triclinic C12H23PSe (P-1)
functional: HSE
theoretical least direct gap: 5.00 eV
theoretical band gap with spin-orbit coupling: 4.95 eV

C6H14N4O6 (P21/c)
functional: r²SCAN+rVV10
theoretical least direct gap: 3.55 eV

hexagonal Cl1 Hg2 Na1 O2 (P6_222)
functional: HSE
theoretical least direct gap: 3.58 eV
theoretical band gap with spin-orbit coupling: 3.32 eV
theoretical least direct gap with spin-orbit coupling: 3.53 eV

orthorhombic Co1 K2 O3 (Cmcm)
functional: HSE
theoretical least direct gap: 2.30 eV

β-B2O3 (Cmc21)
functional: GW (G0W0@r²SCAN)
theoretical least direct gap: 12.36 eV
quasiparticle weight at valence top: 0.83
quasiparticle weight at conduction bottom: 0.88

beta-Zr2N2S
functional: GW (G0W0@r²SCAN)
theoretical least direct gap: 2.60 eV
quasiparticle weight at valence top: 0.77
quasiparticle weight at conduction bottom: 0.80
theoretical band gap with spin-orbit coupling: 1.50 eV
theoretical least direct gap with spin-orbit coupling: 2.59 eV
lab value: Zr2N2S (P63/mmc): optical gap = 2.9 eV (film, nanostructure, 99 nm, ellipsometry)

monoclinic Ge1 Li1 O5 U1 (C2/c)
functional: HSE
theoretical least direct gap: 3.93 eV

triclinic C10H16Cl2N4O3 (P-1)
functional: HSE
theoretical least direct gap: 3.48 eV
theoretical band gap with spin-orbit coupling: 3.48 eV

triclinic Cl6 Cu1 Li2 Pd1 (P1)
functional: HSE
theoretical least direct gap: 2.04 eV

rhombohedral Bi6 O12 Os1 (R-3)
functional: HSE
theoretical least direct gap: 1.06 eV

trigonal Cl6 In1 Li1 Mg1 (P-31c)
functional: r²SCAN
theoretical least direct gap: 4.24 eV

monoclinic Ge1 Li5 P3 (P2_1/c)
functional: HSE
theoretical least direct gap: 1.94 eV
theoretical band gap with spin-orbit coupling: 1.52 eV

CsRb3Mg2Sn2 (Pm)
functional: HSE
theoretical least direct gap: 0.68 eV
theoretical band gap with spin-orbit coupling: 0.50 eV
theoretical least direct gap with spin-orbit coupling: 0.68 eV

monoclinic Ag1 Cu4 O12 P3 (C2/c)
functional: HSE
theoretical least direct gap: 3.14 eV

orthorhombic Cr1 Li1 S4 Zr1 (Imma)
functional: HSE
theoretical least direct gap: 1.91 eV

LiTi2(AsO4)3 (R-3c)
functional: HSE
theoretical least direct gap: 4.28 eV
theoretical band gap with spin-orbit coupling: 4.28 eV

KZn2UCl8 (R-3)
functional: HSE
theoretical least direct gap: 3.23 eV

tetragonal Ba2 Bi2 S1 Sr2 (I4/mmm)
functional: HSE
theoretical least direct gap: 1.17 eV
theoretical band gap with spin-orbit coupling: 0.59 eV
theoretical least direct gap with spin-orbit coupling: 0.62 eV

orthorhombic Na2 O2 Pb1 (Pbcn)
functional: HSE
theoretical least direct gap: 3.39 eV
theoretical band gap with spin-orbit coupling: 3.34 eV
theoretical least direct gap with spin-orbit coupling: 3.39 eV

Sr2ScInS5 (Cmc21)
functional: HSE
theoretical least direct gap: 2.97 eV
theoretical band gap with spin-orbit coupling: 2.82 eV

orthorhombic Ca1 O5 Ti2 (Cmcm)
functional: r²SCAN
theoretical least direct gap: 3.41 eV

LiAlI4 (I-4)
functional: HSE
theoretical least direct gap: 4.68 eV
theoretical band gap with spin-orbit coupling: 4.28 eV
theoretical least direct gap with spin-orbit coupling: 4.34 eV

monoclinic C13H17N3O (Cc)
functional: HSE
theoretical least direct gap: 5.79 eV
theoretical band gap with spin-orbit coupling: 5.77 eV

orthorhombic F2 Li5 O4 P1 (Amm2)
functional: r²SCAN
theoretical least direct gap: 7.55 eV

monoclinic Br1 Fr2 H1 O1 (P2_1/m)
functional: HSE
theoretical least direct gap: 4.60 eV
theoretical band gap with spin-orbit coupling: 4.24 eV
theoretical least direct gap with spin-orbit coupling: 4.43 eV

RbTlCl2 (P4/mmm)
functional: HSE
theoretical least direct gap: 3.60 eV
theoretical band gap with spin-orbit coupling: 2.69 eV
theoretical least direct gap with spin-orbit coupling: 3.28 eV

triclinic Cu1 Er1 O8 W2 (P-1)
functional: HSE
remark: 4f levels left out
theoretical least direct gap: 2.54 eV
theoretical band gap with spin-orbit coupling: 2.30 eV
theoretical least direct gap with spin-orbit coupling: 2.49 eV

C17H8F3N5 (P-1)
functional: r²SCAN+rVV10
theoretical least direct gap: 1.07 eV

triclinic C8H18Cl3O5Pr (P-1)
functional: HSE
remark: 4f levels left out
theoretical least direct gap: 6.57 eV

tetragonal Mg3 P2 (P4_2/nmc)
functional: r²SCAN
theoretical least direct gap: 1.83 eV
lab value: Mg3 P2 (Ia-3): band gap = 1.6 eV (approximate value)

cubic Br6 Cs2 Cu1 Sc1 (Fm-3m)
functional: HSE
theoretical least direct gap: 3.62 eV
theoretical band gap with spin-orbit coupling: 3.45 eV

monoclinic Br4 Ge1 Li1 Rb1 (P2_1/m)
functional: r²SCAN+rVV10
theoretical least direct gap: 2.99 eV